Within r2SCAN-L, Hg2Cd2SeTe3 (space group #156) is found to have a volume of 34.6 Å³/atom.
Within DFT (r2SCAN), half-Heusler YNiSb is found to have a volume of 21.2 Å³/atom. Experimentally, it has a volume of 20.96 Å³/atom (diffraction).
Within BEEF-vdW, RuIr2Co (space group #47) (ferromagnetic alignment) (remark: doubtful) is found to have a volume of 13.6 Å³/atom.
Within DFT (PBEsol), Mn3GaVSe8 (space group #160) ((0001) in-plane biaxial strain of +0.5%) (remark: doubtful) is found to have a volume of 19.2 Å³/atom.
Within DFT (r2SCAN), In4GaAs4P (space group #160) is found to have a volume of 26.8 Å³/atom.
Within hybrid DFT (HSE06), NaInSbH (space group #186) is found to have a volume of 25.0 Å³/atom.
Within DFT (LDA), AgCuSe (space group P63/mmc) is found to have a volume of 16.4 Å³/atom. Experimentally, AgCuSe (Pmmn) has a volume of 17.57 Å³/atom (diffraction).
Within r2SCAN+D4, C10H2F4O2S (space group #2) (under 2 GPa) is found to have a volume of 10.4 Å³/atom. As measured, C10H2F4O2S (P-1) at ambient pressure has a volume of 11.88 Å³/atom (120 K, diffraction).
NaCaIrH6 (space group #129) ((001) in-plane biaxial strain of +1.6%) was studied in hybrid DFT (HSE06), where its volume equals 10.9 Å³/atom.
Within DFT (r2SCAN), C4H7I2NS2 (space group #9) ([010] axis strained uniaxially by +1.6%) is found to have a volume of 16.0 Å³/atom. As measured, unstrained C4H7I2NS2 (Cc) has a volume of 15.58 Å³/atom (293 K, diffraction).
Within hybrid DFT (HSE06), Rh3CoCu6Al2 (space group Cm) is found to have a volume of 12.8 Å³/atom.
Within PET-MAD-S 1.6 (machine-learned potential), Ca2N2Br (space group #15) is found to have a volume of 18.2 Å³/atom.